Computed values

| crystal | space group | case | functional | remark | result | experimental value |
|---|---|---|---|---|---|---|
| Cu8Al | #139 | (100) surface, 7.6 Å slab | DFT-HSE06 | doubtful: it includes the strain energy of another functional's geometry | surface energy 1.50 J/m² | - |
| ScTeI | P3m1 | sheet, 1 layer | rVV10 | - | cleavage energy 0.34 J/m² | - |
| HFeO2 | #1 | - | LDA+U | - | largest spin moment on one atom 4.288 μB | HFeO2 (Pnma): ordered moment = 3.64 μB (for Fe, 64.8 K, neutron powder diffraction) |
| Pt3B2 | #167 | (10-10) surface, 3.4 Å slab | DFT-HSE06 | - | work function 5.11 eV | - |
| Ti6BP2 | #189 | (10-10) surface, 5.6 Å slab | BLYP | doubtful: it includes the strain energy of another functional's geometry | surface energy 1.85 J/m² | - |
| Pd3NiSe6 | R3 | S substituting for Se (site 1 of 2), 1 in 24 | DFT-HSE06 | doubtful | density of states within about 0.4 eV of the Fermi level 0.346 states/eV per atom | - |
| CuAlCl4 (cuprous aluminum tetrachloride) | #82 | Ge_Al, 1-in-5 replacement | DFT-PBEsol | - | lattice constant c 10.00 Å; mean distance from the doped site to its 4 nearest neighbours 2.382 Å; change in volume per atom 3.195 % | - |
| TaSe2 | P-6m2 | V substituting for Ta (site 1 of 3), 1 in 12 | HSE06+D3(BJ) | doubtful: the cells may be in different spin or electronic states, so their differences needn't come from the stated change | density of states within about 0.4 eV of the Fermi level 0.203 states/eV per atom; spin polarisation near the Fermi level -51.07 %; net spin moment of the cell 11.2 μB | - |
| Fe2Ir5Ni2 | C2/m | (100) surface, 10.5 Å film | HISS | not the ground state | computed band gap 0.00 eV | - |
| NaIBr2 | P63/mmc | Se substituting for Br, 1 in 16 | r2SCANh | - | computed widest gap near the Fermi level 1.394 eV; computed gap between filled and empty levels 0.000 eV; net spin moment of the cell 1 μB; largest spin moment on one atom 0.311 μB | - |
| Nb3MoS7Se | #160 | V_S⁰ (site 1 of 7), supercell of 36 atoms | GFN1-xTB (tight binding) | - | density of states within about 0.4 eV of the Fermi level 0.781 states/eV per atom | - |
| wurtz-stannite AgCd2GaS4 | - | Pb_Ga, 1-in-4 replacement | DFT-HSE06 | - | computed widest gap near the Fermi level 0.695 eV; computed gap between filled and empty levels 0.504 eV; net spin moment of the cell 1 μB; largest spin moment on one atom 0.178 μB | undoped AgCd2GaS4 (Pmn21): band gap = 2.15 eV (300 K) |
| Pb2FeTaO6 (lead iron tantalate) | #87 | (100) surface, 8.4 Å slab | PBEsol+DMFT | not the ground state | computed band gap 2.66 eV | - |
| Bi2S2Se | - | As substituting for Se in a sheet, 1 in 7 | PBEsol+D3(BJ) | - | net spin moment of the cell 1 μB; largest spin moment on one atom 0.155 μB | - |
| LiLa2FeO6 | R-3 | V substituting for Fe, 1 in 4 | EV93 | not the ground state | net spin moment of the cell 8.994 μB; largest spin moment on one atom 2.394 μB | - |
| PdAu2Sn2Sb2 | C2/m | - | MVS | - | computed band gap 0.00 eV | - |
| CoCu5Al4 | #12 | (010) surface, 5.9 Å slab | EAM (force field) | - | surface energy 1.24 J/m² | - |
| HfTi2VSe8 | #10 | free-standing 2D crystal, 1 layer thick | DFT-r2SCAN | - | work function 5.73 eV | - |
| Mn2SnF6 | #162 | - | PET-OMat-S (machine-learned potential) | - | shear modulus (Hill average) 21.32 GPa; Young's modulus (Hill average) 57.25 GPa; elastic constant C11 98.38 GPa; elastic constant C12 55.41 GPa; elastic constant C13 49.81 GPa; elastic constant C33 61.52 GPa | - |
| YCu4Al2 | #139 | Ni_Cu, 1-in-16 replacement | DFT-r2SCAN | - | substitution energy -0.23 eV | - |
| YAgSSe | #166 | (0001) surface, 10.9 Å slab | DFT-r2SCAN | - | mean distance to the nearest neighbour 2.723 Å; distance between the film's outermost nuclei 9.339 Å; shortest distance between two atoms 2.719 Å | - |
| SnGe5Si2 | #25 | Sb_Sn, 1-in-4 replacement | DFT-r2SCAN | - | substitution energy 0.80 eV | - |
| Mg2Ga3AlO8 | #12 | V_Mg⁰, 28-atom simulation cell, with respect to the elemental phases | DFT-PBEsol | - | formation energy 8.85 eV | - |
| NbW8 | #139 | (100) surface, 14.3 Å slab | PET-OMat-S (machine-learned potential) | - | surface energy 3.95 J/m² | - |